Computed values

compound	symmetry	case	measured	method	V/N [Å^3/atom]
ZrU2	#191	-	-	PET-OMat-S (machine-learned potential)	21.0
Ta3Ru	P4/mmm	+1.5% biaxial strain in the (001) plane	-	GGA-PBEsol	16.8
wolframite-type nickel molybdate	-	-0.8% axial strain in the [010] direction	-	HSE	10.6
SnTe3	P4/mmm	-	-	SCAN+rVV10	31.3
Pd2Nb	#71	+3% axial strain in the [100] direction	-	GGA-PBEsol	15.4
Sn2In3Co4Sb	#156	-	-	vdW-DF-C09	18.4
Co7Ti3	#12	-	-	r²SCAN	11.5
CrB-type VB	Cmcm	-	volume = 9.16 Å³/atom (295 K, diffraction)	PET-OMAD-S (machine-learned potential)	8.9